formula; space group; system; functional; remark; result; experiment
CuGaS2 grown at 740 °C with copper share 1 and anion share 1, incorporating 40% CuAlS2 and 10^15 zinc dopant atoms per cm³; -; -; our DFT code (r2SCAN); -; supersaturation -1.25 eV; -
BaGa2Te4; P4/nbm; -; r2SCAN+rVV10; -; "density 5.38 g/cm³; energy above competing phases -48 meV/atom; cohesive energy 3.55 eV/atom"; -
Tl impurity in Ag at 500 °C and +0.9 GPa; -; -; our DFT code (LDA); positive pressure is hydrostatic tension; "exchange barrier 0.388 eV; solute's relaxation volume 7.00 Å³; activation energy of the solute's diffusion 1.70 eV; log10 of the solute's D in cm²/s -12.90"; -
+0.3%-strained GaSb; -; -; golden rule on k·p from HSE with spin-orbit coupling, exact exchange interpolated by composition; -; radiative coefficient B 1.80 10⁻¹⁰ cm³/s; -
PtBi2; P31m; (0001) surface; RPBE; -; "barrier to splitting gaseous H2O in RPBE 1.65 eV; transition-state energy for splitting H2O in RPBE 1.65 eV; energy of H2O's fragments side by side in RPBE 1.06 eV"; -
LiSbO3; Pnna; -; r²SCAN; -; "binding energy of a hydrogen-like donor 57.89 meV; orbital radius of a hydrogen-like donor 10.4 Å; static permittivity that screens a point charge 12.0"; -
BaH2Pd; P4/mmm; -; r²SCAN; -; formation energy -0.6 eV/atom; -
defect chalcopyrite zinc selenogallate; -; -; G0W0@r2SCAN; -; calculated band gap by G0W0 2.95 eV; band gap 2.2 eV (defect chalcopyrite, 298 K, approximate)
taaffeite (Al8BeMg3O16); -; -; r²SCAN; -; formation energy -3.3 eV/atom; -
hexagonal rhenium diboride; -; -; r²SCAN; -; volume 9 Å³/atom; volume 9.08 Å³/atom (diffraction)
diamond (C), doped with 10^19.7 cm⁻³ B, grown at 1700 °C with 10^−1 bar of hydrogen, annealed at 700 °C; -; -; HSE (25% exact exchange, 33% in cubic BN) defect energies in mass action; hydrogen from H2 or its compound with the anion, whichever gives it the lower chemical potential; "log10 of the holes per cm³ 18.20; supersaturation -0.0899 eV"; -
Cs2O10Rb3Sc5; C2/m; -; r2SCAN+rVV10; -; formation energy -3.0 eV/atom; -
niobium dioxide bromide; Pbcm; -; r2SCAN+D4; -; formation energy -2.4 eV/atom; -
GaAs, doped with 10^18.3 cm⁻³ Zn, grown at 550 °C with anion share 0.4 and 10^−1 bar of hydrogen, annealed at 475 °C; -; -; VASP (PBEsol with hybrid band edges); in holes, at the solubility limit; log10 of the doping limit per cm³ 19.11; -
B4Ru4Sc; I41/acd; compare: mixture; RPBE; -; "volume in RPBE 11.49 Å³ per atom; formation energy in RPBE -0.462 eV per atom"; -
HfO2: polar orthorhombic HfO2 with 2 Si and 2 H added, and 2 Hf removed, structure e6bce6; -; -; our DFT code (PBEsol); -; energy from the start -2.88 eV; -
strontium carbodiimide; I4/mcm; compare: structure; LDA against the same structure; -; energy in LDA above the lower structure in its try's report 7 meV per atom; -
SiC: 4H-SiC with 3 C, 1 P and 1 H added, and 1 Si removed, in charge state +1, structure 0d585f; -; -; r²SCAN; -; energy from the start -0.86 eV; -
bismuth antimonide; R3m; -; r2SCAN+rVV10; -; "density 8.28 g/cm³; energy above competing phases -9 meV/atom; cohesive energy 2.69 eV/atom; states at Fermi level 0.02 per eV per atom"; BiSb (R-3m): density 8.392 g/cm³ (284.15 K, specific gravity of Bi-Sb alloy)
YIn3Te4; Pm-3m; (110) surface; r2SCAN+rVV10; -; work function 4.4 eV; -
RbCl; Pm-3m; -; r2SCAN+rVV10; -; volume 29 Å³/atom; RbCl (Fm-3m): volume 35.60 Å³/atom (diffraction)
Ge with 10% Si, doped with 10^19.25 cm⁻³ Ga, grown at 800 °C; -; -; VASP (PBEsol); an upper limit; log10 of the compensating charge per cm³ 12; -
trisodium orthovanadate; Pnma; non-spin-polarized; r²SCAN; -; "density 3.10 g/cm³; cohesive energy 4.73 eV/atom"; Na3VO4 (cubic): density 2.722 g/cm³
zinc-doped GaP with a dopant concentration of 10^17.1 cm⁻³, annealed at 500 °C after growth at 1000 °C, an anion share of 0.55 and a hydrogen partial pressure of 10^−2 bar; -; -; our DFT code (r2SCAN); in holes, at the solubility limit; log10 of the doping limit per cm³ 20.37; -
AlLu2Ru2; Immm; -; r²SCAN; -; calculated band gap 0.0 eV; -
iodine(V) fluoride; Cm; -; r²SCAN; -; "density-of-states mass of the electrons 11.47 mₑ; electron mass in the lightest direction 2.63 mₑ; electron mass in the heaviest direction 20.75 mₑ; electrons' distance to the next band at their edge 1.20 eV; density-of-states mass of the holes 13.38 mₑ; hole mass in the lightest direction 7.46 mₑ"; -
BaIn2SiTe6; I422; -; r2SCAN+rVV10; -; "density 5.20 g/cm³; energy above competing phases 49 meV/atom; cohesive energy 3.39 eV/atom"; -
barium in Al16Ga20N36; -; -; VASP (HSE06 on PBE+U geometries); -; "level above the valence edge 1.543 eV; log10 of the hole capture coefficient -12.0 cm³/s; DLTS peak temperature 789 K; radiative electron capture coefficient 0.124 10⁻¹³ cm³/s"; -
NiSn3Sr; I4mm; -; GGA-PBE; -; volume 25 Å³/atom; volume 24.44 Å³/atom (diffraction)
Al displaced from its lattice site in GaAs at +2% strain; -; -; GGA-PBEsol; -; energy of the Frenkel pair 3.99 eV; -
(130)-oriented copper silver sulfide surface; Cmcm; -; r²SCAN; on (130), nearest to Cu and S; energy of H2's fragments side by side in r2SCAN 0.70 eV; -
marcasite-type iron diphosphide; Pnnm; -; r²SCAN; -; formation energy -0.4 eV/atom; formation enthalpy -42 kcal/mol (298 K)